DFT results

Experiment gives Re (P63/mmc) a volume of 14.71 Å³/atom (diffraction).
Task: estimate the GGA-PBEsol result for hcp Re [P63/mmc].
Answer: volume per atom 14.6 Å3/atom

In experiments on unstrained LaIrSi3 (I4mm), the volume is 17.99 Å³/atom (diffraction).
Q: What does PW91 give for LaIrSi3 [I4mm] ((001) in-plane biaxial strain of -1%)?
A: The volume per atom is 18.2 Å3/atom.

Experimentally, TiOs (Pm-3m) has a volume of 14.61 Å³/atom (diffraction).
Task: estimate the revTPSS result for B2 TiOs.
Answer: volume per atom 14.4 Å3/atom

Experiment gives MgAg (Pm-3m) at ambient pressure a volume of 16.85 Å³/atom (diffraction).
Task: estimate the GGA-PBEsol result for B2 MgAg (under an applied pressure of 10 GPa).
Answer: volume per atom 15.9 Å3/atom

Task: estimate the PET-OMAD-S (machine-learned potential) result for ordered BeSe0.25S0.75 [P-43m].
Answer: volume per atom 14.8 Å3/atom

In the lab, SiO2 (P3221) shows a volume of 13.03 Å³/atom (diffraction).
Task: estimate the PET-OMat-S (machine-learned potential) result for fluorite-type SiO2 [Fm-3m].
Answer: volume per atom 8.0 Å3/atom

Task: estimate the GGA-PBEsol result for RuNi [R-3m].
Answer: volume per atom 12.0 Å3/atom

Q: What does Stillinger-Weber (force field) give for HgZnSeTe [Pmm2]?
A: The volume per atom is 28.0 Å3/atom.